First-principles data

crystal	space group	system	measured	theory	remark	result
BiAlCa<sub>4</sub>	P4mm, tetragonal	-	-	DFT (r2SCAN)	-	lattice parameter a 4.838 angstrom; cell parameter along the c axis 8.501 angstrom; calculated density 3.307 g/cm³; average nearest-neighbour interatomic distance 3.221 angstrom
ZnMnPI	Cm, monoclinic	+0.75% isotropic strain within the (010) plane	-	DFT (PBE)	-	longest P–neighbour distance in the first coordination sphere 2.420 angstrom; lattice strain perpendicular to the (010) planes -0.441 %
Ta<sub>3</sub>CN<sub>2</sub>	Amm2, orthorhombic	uniaxial strain ε = +0.8% along [100]	-	DFT (PBEsol)	-	total energy per atom referenced to zero strain 1.370 meV/atom; uniaxial stress (tension positive) 4.960 GPa
Cs<sub>2</sub>Ge<sub>2</sub>Cl<sub>3</sub>Br<sub>3</sub>	Cm, monoclinic	-	-	DFT (PBE)	-	computed electronic band gap 0.35 eV
Ti<sub>2</sub>CO<sub>2</sub>	I-4m2, tetragonal	with the lattice vectors of Ge<sub>2</sub>CO<sub>2</sub>	-	r2SCANh	-	computed direct gap E<sub>g</sub>,dir 2.117 eV
titania(B)	-	-	TiO2 (P42/mnm): volume 10.39 Å³/atom (diffraction)	DFT (PBE)	-	volume per atom 12.2 A^3/atom
4H-tin(IV) sulfide	P6<sub>3</sub>mc, hexagonal	-	SnS2 (P-3m1): highest zone-centre phonon 339 cm⁻¹ (single crystal, room-temperature far-infrared reflectivity)	PBE+D3(BJ)	without LO-TO splitting	highest Γ-point phonon frequency 352 cm-1
L12 PtFe<sub>3</sub>	-	-1% isotropic strain within the (001) plane	-	DFT (PBE)	-	calculated density 11.61 g/cm³; average nearest-neighbour interatomic distance 2.613 angstrom; shortest Pt–neighbor distance in the first coordination shell 2.613 angstrom; longest Pt–neighbour distance in the first coordination sphere 2.650 angstrom; lattice strain perpendicular to the (001) planes 1.772 %